How well do first-principles methods describe cubic KSbO3?

### Volume
| source | value | notes |
|---|---|---|
| DFT-r2SCAN | 14.83 Å³/atom | calculated |
| expt. | 14.75 Å³/atom | diffraction |